Calculated properties

formula	symmetry	system	functional	remark	result	experimental value
BiSbSeTe₂	R3m, No. 160	isolated sheet, 1 layer	r2SCAN+rVV10	doubtful	IP 5.35 eV	-
BiNa₂SbO₄(100) slab	C2, No. 5	14.7 Å film	PBE	-	theoretical minimum direct band gap 1.502 eV	-
tin arsenide Sn₄As₃	R-3m, No. 166	-	PET-MAD-S 1.6 (machine-learned potential)	-	volume 25.6 Å³ per atom	volume = 24.76 Å³/atom (diffraction)
Mg4Ti2SiGeO12	R3	-	SevenNet-l3i5+D3(BJ) (machine-learned potential)	-	E_form -2.74 eV atom⁻¹	-
WSiC₂	P3m1, No. 156	-	PBEsol	-	density of states N(E) averaged over approximately E_F ± 0.2 eV 0.269 states/eV per atom; average band velocity magnitude at E_F 4.595 10⁵ m/s	-
theta-TaN	P-6m2	(11-20) surface, 4.4 Å film	PBE	-	work function 4.20 eV	TaN (phase not stated): work function = 4.3 eV (film, approximate, gate metal)
InBP₂	R3m, No. 160	neutral B antisite on the P site (BP) (4-fold site), 28-atom cell, from the pure elements	r²SCAN	-	energy of formation 1.30 eV	-
In3Ga5Te3Se5	P3m1	neutral In-on-Ga antisite (site 2 of 5), 48-atom cell	PBE+D3(BJ)	-	mean outward relaxation of the nearest neighbours around the defect 0.142 Å; displacement d_max of the most displaced host atom 0.150 Å	-
barium strontium titanium oxide BaSrTi₂O₆	Cm, No. 8	-	PBEsol	-	theoretical largest eigenvalue gap in the neighborhood of the Fermi level 1.880 eV; theoretical E_gap (HOMO-LUMO) 1.880 eV	Ba0.5Sr0.5TiO3 (alloy, Pm-3m): optical gap = 3.96 eV (film)
beta-Ge3N4	P63/m	(0001) surface, 7.7 Å film	HSE06@PBE	-	IP 6.80 eV	-
indium aluminum phosphide InAl₂P₃	P3m1, No. 156	-	PBEsol	-	volume 22.0 Å³ per atom	-
G-phase Al₁₂Mn	-	-	MACE-MPA-0 (machine-learned potential)	-	volume 15.7 Å³ per atom	-
NbWS2Se2	P-6m2	neutral W vacancy, 24-atom cell	LDA	-	density of states N(E) averaged over approximately E_F ± 0.4 eV 0.689 states/eV per atom	-
Zr₄CN(010) slab	Cmmm, No. 65	7.7 Å film	PBEsol	-	density of states N(E) averaged over approximately E_F ± 0.2 eV 0.845 states/eV per atom	-
ordered Hf₀.₂₅Ti₀.₇₅N	Cmmm, No. 65	neutral Hf antisite on the Ti site (HfTi) (site 1 of 2), 32-atom cell	PBEsol	-	density of states N(E) averaged over approximately E_F ± 0.4 eV 0.386 states/eV per atom	-
wurtzite GaN(10-10) slab	P6₃mc, No. 186	11.2 Å film	Tersoff (force field)	-	surface energy per unit area 1.83 J/m²	-
strontium zirconium tin oxide Sr₂ZrSnO₆	Fm-3m, No. 225	-	PBE	-	volume 14.3 Å³ per atom	-
SnGeO4	Cmmm	neutral Ge vacancy, 24-atom cell	PBEsol	-	total magnetization of the cell 3.988 Bohr magnetons; largest local magnetic moment (spin contribution) 0.472 Bohr magnetons	-
BP	P6₃/mmc, No. 194	isolated sheet, 3 layers	LDA	-	conduction band minimum below the vacuum level 5.29 eV	-
L11 CuNi	-	-	PW91	doubtful	density of states N(E) averaged over approximately E_F ± 0.2 eV 0.828 states/eV per atom; spin polarization near the Fermi level -23.22 %	-
omega-Ti(0001) slab	-	13.0 Å film	PBEsol	-	surface energy per unit area 2.69 J/m²	Ti (phase not stated): mean surface energy = 1.7 J/m² (high temperature, printed temperature unit doubtful)
TaNbN2	P-6m2	-	PBE	-	a-axis lattice constant 2.956 Å; c-axis length 11.57 Å	-
ordered Mg₀.₅Zn₀.₅Se(11-20) slab	P3m1, No. 156	6.1 Å film	PBEsol	-	nearest-neighbor distance averaged over all atoms 2.431 Å; separation of the film's two opposite outermost atomic planes 4.489 Å; closest atom–atom distance 2.363 Å	-
rock-salt TiN	Fm-3m, No. 225	neutral Ti vacancy (VTi), 32-atom cell	PBEsol	doubtful: the k-mesh, or the interpolation on it, may be too coarse	density of states N(E) averaged over approximately E_F ± 0.4 eV 0.395 states/eV per atom	-
GaS	P-6m2	sheet, 4 layers	LDA	doubtful: the cell may not be fully relaxed	IP 5.64 eV	GaS (P63/mmc): ionisation energy = 6.5 eV
manganese cadmium vanadium oxide MnCdV₂O₇	C2, No. 5	-	PBE	-	average bond length from Cd to its 6 closest atoms 2.388 Å	-
platinum cobalt palladium silicide Pt₆CoPdSi₈	Pm, No. 6	-	PBE	-	density of states N(E) averaged over approximately E_F ± 0.4 eV 0.253 states/eV per atom	-
beta-InSe	P63/mmc	sheet, 1 layer	r2SCANh+D4	-	conduction band minimum below the vacuum level 3.99 eV	InSe (layered, R3m): electron affinity = 4.45 eV (few layers)
beta-Si₃N₄	-	Se atom occupying a N lattice site (SeN) (site 1 of 2), 1 in 16	optB86b-vdW	-	theoretical E_gap (HOMO-LUMO) 0.000 eV	-
MoWSTe₃	P3m1, No. 156	neutral S vacancy (VS), 24-atom cell	r2SCAN+rVV10	-	mean outward relaxation of the nearest neighbours around the defect 0.023 Å; displacement d_max of the most displaced host atom 0.132 Å	-
As₂Se₃	C2/m, No. 12	-	MACE-MPA-0+D3(BJ) (machine-learned potential)	-	E_form -0.13 eV atom⁻¹	As2Se3 (P21/c): formation enthalpy = -85.9 kJ/mol, or -0.178 eV per atom (at 298 K, by fluorine combustion calorimetry)
ZrCuSn₂ intermetallic	P4/nmm, No. 129	(100) facet, 6.2 Å film	PBEsol	-	nearest-neighbor distance averaged over all atoms 2.779 Å; separation of the film's two opposite outermost atomic planes 4.392 Å; closest atom–atom distance 2.586 Å	-